Cd4SSe2Te (Amm2), neutral Te-on-S antisite, 32-atom cell
functional: hybrid DFT (HSE06)
calculated max. energy gap near E_F: 1.190 eV
calculated gap between the highest occupied and lowest unoccupied levels: 1.190 eV

Zr5Sb3Se (P63/mcm)
functional: hybrid DFT (HSE06)
electronic density of states near the Fermi level (within about 0.4 eV): 0.469 states/eV per atom

ZrCuAl2 (P4/mmm), point defect Zr_Cu^×, 32-atom cell
functional: r2SCAN+SOC
electronic density of states near the Fermi level (within about 0.4 eV): 0.360 states/eV per atom

Ti8C5 (R-3m), point defect Si_C (site 3 of 3), 1 in 10
functional: DFT (r2SCAN)
ΔE_sub: 3.97 eV

ScIrGa(10-10) surface (P-62m), 12.1 Å film
functional: PET-OMat-S (machine-learned potential)
γ_surf: 1.42 J m⁻²

La4SbSe3 (Pmmm)
functional: DFT (r2SCAN)
electronic density of states near the Fermi level (within about 0.4 eV): 0.573 states/eV per atom

Ca2MgO3(11-20) surface (P-3m1), 9.7 Å film
functional: sX-LDA
calculated E_g^dir: 3.411 eV

NbVO5 (P-1)
functional: hybrid DFT (HSE06)
remark: doubtful: the cell and its end members may not have kept one structure
mixing enthalpy with respect to C2/m Nb2O5 and C2/m V2O5: 35.79 meV atom⁻¹

VNi2Ga(110) surface (P4/mmm), 5.6 Å film
functional: DFT (PBEsol)
electronic density of states near the Fermi level (within about 0.2 eV): 0.973 states/eV per atom

AgMnO4 (P21/c)
functional: DFT (r2SCAN)
cell length a: 5.566 angstrom
unit-cell edge length b: 8.270 angstrom
c-axis length: 8.689 angstrom
mass density: 4.662 g/cc
mean nearest-neighbour (NN) spacing: 1.712 angstrom
conventional-cell β: 126.1 degrees
measured: a = 5.623 Å (diffraction, on the paper's own axes), density 4.4 g/cm³

Nb3S4 (P63/m)
functional: r2SCAN+rVV10+SOC
electronic density of states near the Fermi level (within about 0.4 eV): 0.410 states/eV per atom

YMnSi (Pnma), point defect Mn_i^×, 24-atom cell
functional: hybrid DFT (HSE06)
electronic density of states near the Fermi level (within about 0.4 eV): 0.406 states/eV per atom
spin polarisation of the electronic states near the Fermi level: -3.77 %
net spin magnetization integrated over the cell: 4.351 Bohr magnetons
largest local magnetic moment (spin contribution): 4.180 Bohr magnetons